With DFT-PBEsol, we obtain for Sc₂GaN₃ (P3̄m1) (biaxial ε_∥ = +0.5%, (0001) plane) (remark: without LO-TO splitting) a highest zone-center phonon of 643 cm-1.
With PBE+D3(BJ), we obtain for barium diiodide (P3̄m1) (remark: without LO-TO splitting) a highest zone-center phonon of 98 cm-1.
Calculations on PtPdSi (F-43m) with DFT-PBEsol (remark: without LO-TO splitting) yield a highest zone-center phonon of 341 cm-1.
When LiNbO3 (R-3) at ambient pressure is measured, the highest zone-centre phonon is 738 cm⁻¹ (powder, Raman scattering). Calculations on trigonal lithium metaniobate (external pressure of 1.5 GPa) with SevenNet-0+D3(BJ) (machine-learned potential) (remark: without LO-TO splitting) yield a highest zone-center phonon of 853 cm-1.
Calculations on ordered In₀.₂₅Ga₀.₂₅Al₀.₅Sb (P3m1) (biaxial ε_∥ = -1%, (0001) plane) with DFT-PBEsol (remark: without LO-TO splitting) yield a highest zone-center phonon of 319 cm-1.
Experimentally, SnO2 (P42/mnm) has a highest zone-centre phonon of 781 cm⁻¹ (Raman). With DFT-r2SCAN, we obtain for tin(IV) oxide (P3₂21) (remark: without LO-TO splitting) a highest zone-center phonon of 795 cm-1.
Calculations on Janus SnSSe with PBE+D3(BJ) (remark: without LO-TO splitting) yield a highest zone-center phonon of 307 cm-1.
With PET-MAD-S 1.6 (machine-learned potential), we obtain for PbBiScTe₄ (I4̄m2) (remark: without LO-TO splitting) a highest zone-center phonon of 230 cm-1.
With MACE-MPA-0 (machine-learned potential), we obtain for BaPO₃ (P2₁/c) (remark: without LO-TO splitting) a highest zone-center phonon of 1023 cm-1.
With DFT-PBEsol, we obtain for Cs₂LiSbI₆ (Fm3̄m) (biaxial ε_∥ = +1.5%, (001) plane) (remark: without LO-TO splitting) a highest zone-center phonon of 232 cm-1.
Experimentally, unstrained BaTiO3 (Amm2) has a highest zone-centre phonon of 532 cm⁻¹ (Raman scattering). With DFT-PBEsol, we obtain for BaTiO3 (Amm2) (+2% biaxial strain in the (100) plane, other dimensions held) (remark: without LO-TO splitting) a highest zone-center phonon of 545 cm-1.
When unstrained LuH2 (Fm-3m) is measured, the highest zone-centre phonon is 1200 cm⁻¹ (powder, Raman spectroscopy). Calculations on cubic lutetium dihydride (biaxial ε_∥ = -3%, (001) plane) with DFT-r2SCAN (remark: doubtful; without LO-TO splitting) yield a highest zone-center phonon of 1263 cm-1.